Th2SbPTe2 in P-4m2, using the Th2AsPTe2 cell parameters | DFT-PBEsol | N(E) within ~0.2 eV of E_F: 0.393 states/eV per atom
Mo4Cr2TlO17 in P-3m1 | PBE+U | atomic volume: 15.7 Å³ per atom
Nb3CS2 in P-3m1 | RPBE (remark: doubtful: it includes the strain energy of another functional's geometry) | E_form: -0.56 eV/atom
GaAl2P3 in P3m1, -2.4% biaxial strain parallel to (0001) | DFT-r2SCAN | effective mass of electrons: 0.33 mₑ
Ruddlesden–Popper Sr3Co2O5Cl2, +2% biaxial strain parallel to (001) | DFT-PBEsol | a-axis length: 3.877 angstrom | unit cell dimension c: 23.48 angstrom | crystal density: 5.003 g/cm^3 | mean distance to the closest neighbouring atom: 2.247 angstrom | smallest first-neighbour distance of cobalt: 1.808 angstrom | longest Co–neighbour distance in the first coordination sphere: 1.951 angstrom [experiment: unstrained Sr3Co2O5Cl2 (I4/mmm): a = 3.914, c = 24.01 Å (diffraction)]
LiRu3S6 in P-3m1 | DFT (LDA) | N(E) within ~0.2 eV of E_F: 1.124 states/eV per atom | maximum local spin moment: 0.002 Bohr magnetons
Pt3PdGe2Si2 in Pm, using the Pt3NiGe2Si2 cell parameters | DFT-PBE | calculated energy gap: 0.00 eV
Pt3Cd3Ga2 in Pmm2 | PET-OMat-S (machine-learned potential) | atomic volume: 18.1 Å³ per atom
NbAl2 in Fm-3m | DFT-PBE | crystal density: 4.002 g/cm^3 | mean distance to the closest neighbouring atom: 2.705 angstrom | a-axis length: 6.247 angstrom | mean bond length between the Nb site and its 8 nearest neighbours: 2.705 angstrom
NaLuS2 in R-3m, +2.4% shear strain between [1-100] and [11-20] | DFT-r2SCAN | reciprocal of the direction-averaged inverse hole effective mass: 0.569 mₑ | strain energy per atom: 1.819 meV per atom | shear stress: 1.125 GPa
ordered In0.75Al0.25N in C2/m | GFN1-xTB (tight binding) | atomic volume: 13.3 Å³ per atom
Rb2NaBiCl6 in P4/mmm, -1% biaxial strain parallel to (001) | DFT-PBE | atomic volume: 33.6 Å³ per atom
AuBi4 in Ccce | DFT-r2SCAN (remark: doubtful) | N(E) within ~0.2 eV of E_F: 0.351 states/eV per atom
rock-salt ScSb in Fm-3m, uniaxial strain ε = +2% along [001] | SevenNet-0 (machine-learned potential) | lowest Γ-point phonon frequency excluding acoustic modes (imaginary reported as negative): 119.2 cm^-1
NbVO5 in Pnma, +2.4% biaxial strain parallel to (001) | DFT-PBEsol | strain energy per atom: 8.835 meV per atom | average in-plane stress (tensile positive): 3.747 GPa
GeSe, ultrathin sheet, biaxially strained in plane by +1% | DFT-PBE | mean distance to the closest neighbouring atom: 2.538 angstrom | thickness between the outermost atoms: 2.585 angstrom | smallest first-neighbour distance of selenium: 2.538 angstrom | longest Se–neighbour distance in the first coordination sphere: 2.672 angstrom